DFT results

We ran r2SCAN+rVV10 on Ge substituting for Al in AlVO4 in F-43m (1 in 8) and found that its theoretical maximum gap around the Fermi energy is 3.537 eV and its theoretical highest occupied to lowest unoccupied eigenvalue gap is 0.000 eV.
We ran HSE06 on Ca3Mg2Cu2P4 in P-3m1 and found that its theoretical maximum gap around the Fermi energy is 0.986 eV and its theoretical highest occupied to lowest unoccupied eigenvalue gap is 0.986 eV.
We ran HISS on a neutral Cu vacancy in Li5CuO4 in C2/m (40-atom cell) (remark: doubtful) and found that its theoretical maximum gap around the Fermi energy is 1.409 eV.
When a neutral O interstitial in Rb2Ti6O13 in C2/m (42-atom cell) is calculated with HISS, the theoretical maximum gap around the Fermi energy is 5.139 eV and the theoretical highest occupied to lowest unoccupied eigenvalue gap is 5.139 eV.
When Zr replacing Sc in ScSi2TaO8 in I-4 (substitution level 1/4) is calculated with r2SCAN, the theoretical maximum gap around the Fermi energy is 3.765 eV and the theoretical highest occupied to lowest unoccupied eigenvalue gap is 0.000 eV.
When Ca substituting for Mo in wolframite-type NiMoO4 in P2/c (12.5% Ca) is calculated with HSE06 (remark: not the ground state; doubtful: the cell isn't fully relaxed), the theoretical maximum gap around the Fermi energy is 1.784 eV, the theoretical highest occupied to lowest unoccupied eigenvalue gap is 1.784 eV, the cell spin magnetic moment is 12 μ_B and the largest local spin magnetic moment μ_spin is 1.736 μ_B. As measured, undoped NiMoO4 (P2/c) has a band gap of 1.7 eV (polycrystal, 295 K, optical reflectance edge).
We ran DD-r2SCANH on KTaO3 in C2/c and found that its theoretical maximum gap around the Fermi energy is 6.758 eV and its theoretical highest occupied to lowest unoccupied eigenvalue gap is 6.758 eV. Measurements on KTaO3 (Pm-3m) find a band gap of 3.5 eV (powder, diffuse reflectance).
When O substituting for H (site 1 of 2) in CsMgH3 in R-3m (3.7% O) is calculated with DD-r2SCANH, the theoretical maximum gap around the Fermi energy is 3.375 eV, the theoretical highest occupied to lowest unoccupied eigenvalue gap is 1.603 eV, the cell spin magnetic moment is 1 μ_B and the largest local spin magnetic moment μ_spin is 0.698 μ_B.
When RbMnI3 in P-1 is calculated with HSE06, the theoretical maximum gap around the Fermi energy is 4.438 eV, the theoretical highest occupied to lowest unoccupied eigenvalue gap is 4.438 eV and the largest local spin magnetic moment μ_spin is 4.593 μ_B.
When LiNbO3-type magnesium metatitanate is calculated with B1WC, the theoretical maximum gap around the Fermi energy is 4.940 eV and the theoretical highest occupied to lowest unoccupied eigenvalue gap is 4.940 eV. When MgTiO3 (R-3) is measured, the band gap is 3.7 eV (298 K).
We ran HSE06 on a neutral N vacancy (site 1 of 3) in Ga4Al2N5P in R3 (24-atom cell) and found that its theoretical maximum gap around the Fermi energy is 1.238 eV, its theoretical highest occupied to lowest unoccupied eigenvalue gap is 0.974 eV, its cell spin magnetic moment is 1 μ_B and its largest local spin magnetic moment μ_spin is 0.070 μ_B.
We ran r2SCAN on antifluorite sodium selenide in Fm-3m and found that its theoretical maximum gap around the Fermi energy is 2.706 eV and its theoretical highest occupied to lowest unoccupied eigenvalue gap is 2.706 eV.
When Cs3CoH6 in Fm-3m is calculated with DSH, the theoretical maximum gap around the Fermi energy is 5.556 eV and the theoretical highest occupied to lowest unoccupied eigenvalue gap is 5.556 eV.
When Fe replacing Ti in Sr3Ti2SnO9 in P-3m1 (substitution level 1/4) is calculated with HSE06, the theoretical maximum gap around the Fermi energy is 2.120 eV, the theoretical highest occupied to lowest unoccupied eigenvalue gap is 0.000 eV, the cell spin magnetic moment is 4 μ_B and the largest local spin magnetic moment μ_spin is 3.800 μ_B.
We ran DD-RSH-CAM on a neutral Ga-on-Ni antisite in NiGaAlO4 in Imma (28-atom cell) (remark: not the ground state; doubtful: the moment doesn't fit the electron count, so bands are partly filled on this k-mesh) and found that its theoretical maximum gap around the Fermi energy is 4.311 eV, its theoretical highest occupied to lowest unoccupied eigenvalue gap is 0.000 eV, its cell spin magnetic moment is 5.75 μ_B and its largest local spin magnetic moment μ_spin is 1.833 μ_B.
When Sr replacing La in LaScB2O6 in R-3 (substitution level 1/4) is calculated with HSE06, the theoretical maximum gap around the Fermi energy is 6.332 eV, the theoretical highest occupied to lowest unoccupied eigenvalue gap is 0.000 eV, the cell spin magnetic moment is 1 μ_B and the largest local spin magnetic moment μ_spin is 0.075 μ_B.